First-principles data

Q: What does r2SCAN give for Cu4MgNb2Te8 [No. 121]?
A: The V/N is 30 Å³/atom.

Task: estimate the r2SCAN+rVV10 result for InSnS2 [No. 166].
Answer: ⟨ε_2^inter⟩ (λ = 800–2500 nm) 6.9, mean absorption cross section per unit volume of a small sphere in water at wavelengths from 700 to 1350 nm 9.6 μm² per μm³ and mean absorption cross section per unit volume of a small sphere in water at wavelengths from 400 to 700 nm 12.1 μm² per μm³

Q: What does rev-vdW-DF2 give for CaZr2O2N2 [No. 166]?
A: The V/N is 15 Å³/atom.

Q: What does HSE06 give for HfVF6 [Fm-3m]?
A: The theoretical band gap is 3.8 eV.

Q: What does r2SCAN give for Ti5CN4 [No. 87] (spin-orbit: if heavy)?
A: The logarithmic average phonon frequency ω_log is 37.6 meV, the clean-limit London penetration depth (r2SCAN, with any spin-orbit correction) is 39 nm, the clean-limit coherence length (r2SCAN, with any SOC correction) is 85 nm, the r2SCAN pairing gap variation over the Fermi surface, with spin-orbit correction if any is 41 % and the electron–phonon coupling constant times mean square phonon energy (r2SCAN, including any spin–orbit correction) is 1249 meV².

Task: estimate the Eliashberg theory (on r2SCAN's linear response, with PBEsol's spin-orbit correction) result for C14 WBe2 [P63/mmc] (spin-orbit: if heavy).
Answer: superconducting critical temperature T_c (isotropic Migdal–Eliashberg, r2SCAN, with any spin–orbit coupling correction) 2.2 K, r2SCAN superconducting critical temperature from the anisotropic Eliashberg equations with any spin–orbit coupling (SOC) correction applied 2.2 K, λ_ep 0.49, logarithmic average phonon frequency ω_log 36.7 meV, Sommerfeld coefficient γ (r2SCAN, SOC-corrected where applicable) 4.21 mJ/(mol K²) and clean-limit London penetration depth (r2SCAN, with any spin-orbit correction) 87 nm
As measured, it has an electron–phonon coupling constant of 0.44 (polycrystal, by McMillan's formula, McMillan formula with Tc = 1.05 K).

Q: What does an NMR calculation (GIPAW in r2SCAN-L) give for Rb4BeP2 [No. 166]?
A: The maximum ³¹P shielding span is 146 ppm.

Q: What does phonons alone in r2SCAN, at 300 K give for LuNiZnSi2 [No. 119]?
A: The electron MFP at 300 K is 18.6 nm.

Task: estimate the r2SCAN+rVV10 result for NaW2SbO8 [No. 5].
Answer: net magnetic moment μ 0.0 μ_B/atom

Task: estimate the HSE06+D3 result for GaSeCl [No. 156].
Answer: theoretical direct gap E_g^dir 3.36 eV and crystal density 4.02 g cm⁻³
When GaSeCl (phase not stated) is measured, the density is 3.54 g/cm³.

Task: estimate the HSE06+D3 result for PtSn2Se6 [R-3].
Answer: theoretical band gap 0.9 eV

Task: estimate the r2SCAN+rVV10 result for the (112) surface of Sr8As5Br [No. 82] (remark: may be polar).
Answer: E_surf 0.8 J m⁻²